DFT results

Compound  Symmetry  System  Theory  Remark  Result  experiment
NbMoCo  No. 107  -  LDA  -  mean density of states in a window of roughly ±0.2 eV centred on EF 1.030 states/eV per atom; average electron speed at the Fermi level 3.613 10⁵ m/s  -
Ir2Ni  No. 164  biaxial ε∥ = -0.75%, (11-20) plane  r²SCAN  -  mean density of states in a window of roughly ±0.2 eV centred on EF 1.148 states/eV per atom; average electron speed at the Fermi level 4.382 10⁵ m/s; energy difference ΔE with respect to the unstrained lattice 2.985 meV/atom; mean in-plane stress (negative in compression) -5.007 GPa  -
cobalt sulfoantimonide  No. 14  -  rMGGAC  -  calculated band gap 0.31 eV  CoSbS (Pbca): band gap 0.69 eV (polycrystal, Arrhenius slope of the intrinsic resistivity above 700 K)
Sr4AgCu3  No. 25  -  r²SCAN  -  unit-cell parameter a 4.454 Å; lattice parameter b 4.506 Å; c 11.62 Å; volumetric mass density 4.620 g/cm³; mean nearest-neighbour (NN) spacing 2.895 Å; minimum distance from Cu to its nearest neighbors 2.533 Å  -
Au3CoIn2  No. 156  -  PET-OMat-S (machine-learned potential)  without LO-TO splitting  highest phonon wavenumber at q = 0 (without LO–TO splitting) 212 cm^-1  -
C6H8N2O2  No. 14  under biaxial strain of +2.4% in the (001) plane, other dimensions fixed  optB88-vdW  doubtful: the cell may not be fully relaxed  effective mass of electrons 2.82 m_0  -
chalcopyrite BeCN2  -  -  GGA-PBEsol  -  mean atomic volume 6.1 Å3/atom  -
C4H8N10O8  P-1  -1.5% biaxial strain in the (001) plane  DD-r2SCANH  -  calculated min. direct gap 5.396 eV  -
C18H12Cl4  P-1  -  HSE06+D3(BJ)  doubtful: the cell isn't fully relaxed  mean atomic volume 11.8 Å3/atom  -
elemental manganese  No. 194  -  MEAM (force field)  -  mean atomic volume 12.5 Å3/atom  Mn (I-43m): volume 12.21 Å³/atom (298 K, diffraction)
zinc molybdenum oxide  No. 88  -  GGA-PBEsol  -  calculated min. direct gap 1.751 eV  ZnMoO4 (wolframite, P2/c): band gap 3.22 eV
IrNi5  No. 189  4 GPa  GGA-PBEsol  -  relative volume variation -1.553 %  -
CrAsSiO  Pmmn  spins up-up-down-down  GGA-PBEsol  -  net spin moment 0.00 μ_B/atom  -
Mg2HgZnS4  I-42m  -  r²SCAN  -  mean atomic volume 22.5 Å3/atom  -
IrSbTe  P213  +2% biaxial strain in the (111) plane  GGA-PBEsol  -  calculated band gap 0.53 eV  -
ordered CaMgSi0.5Ge0.5  No. 26  -  GGA-PBEsol  -  enthalpy of formation -0.53 eV per atom  -
C22H10Cl4N2  No. 2  2 GPa  PBEsol+D3(BJ)  doubtful  mh* (harmonic average over directions) 1.757 m_0  -
CaAuAs  I41md  -  GGA-PBEsol  -  mean atomic volume 22.5 Å3/atom  -
VNb5Sn2  No. 115  biaxial ε∥ = +1.6%, (100) plane  r²SCAN  doubtful: the cells may differ in a second way, such as a distortion that only some of them made, so their differences needn't come from the stated change  mean density of states in a window of roughly ±0.2 eV centred on EF 1.185 states/eV per atom; energy difference ΔE with respect to the unstrained lattice 3.398 meV/atom; mean in-plane stress (negative in compression) 3.697 GPa  -
Au2HgSiSeTe3  No. 1  -  GGA-PBEsol  -  mean atomic volume 28.7 Å3/atom  -
LiAgPb2S3  Cm  -  PET-MAD-S 1.6 (machine-learned potential)  -  K0 28 GPa  -
Ba6MgAu  No. 139  -  r2SCAN+rVV10  -  mean density of states in a window of roughly ±0.2 eV centred on EF 1.117 states/eV per atom  -
SrMn2N3  No. 63  in the BaMn2N3 lattice  LDA  -  mean density of states in a window of roughly ±0.4 eV centred on EF 0.578 states/eV per atom  -
HfPtMn  No. 107  -  TM  -  calculated band gap 0.00 eV  -
UNi2P2O10  P-1  -  GGA-PBEsol  -  Debye temperature (elastic) 404.5 K  -
Fe5Co2Ni  No. 160  biaxial ε∥ = +1.2%, (0001) plane  HSE  -  net spin moment 2.47 μ_B/atom  -
NbPt4SSe9  No. 156  -  PBEsol+DMFT  -  highest long-lived on-site d-electron moment in the paramagnetic (PM) phase 0.334 Bohr magnetons; largest instantaneous d-shell magnetic moment 1.720 Bohr magnetons; quasiparticle mass renormalization 1.187  -
Ca2Y4Au4ZnAgIn6  Imm2  -  BEEF-vdW  doubtful: it includes the strain energy of another functional's geometry  enthalpy of formation -0.58 eV per atom  -
ZrTi6Sn4  R-3m  +2% biaxial strain in the (0001) plane, other dimensions held  MS1  -  mean density of states in a window of roughly ±0.4 eV centred on EF 1.032 states/eV per atom  -
V2GaC  No. 194  -  r²SCAN  -  mean density of states in a window of roughly ±0.2 eV centred on EF 0.568 states/eV per atom  -
CoNi2Si3  No. 123  -  r²SCAN  -  enthalpy of formation -0.27 eV per atom  -
ordered AgAl0.5Ga0.5S2  No. 82  -  r²SCAN  -  enthalpy of formation -0.78 eV per atom  -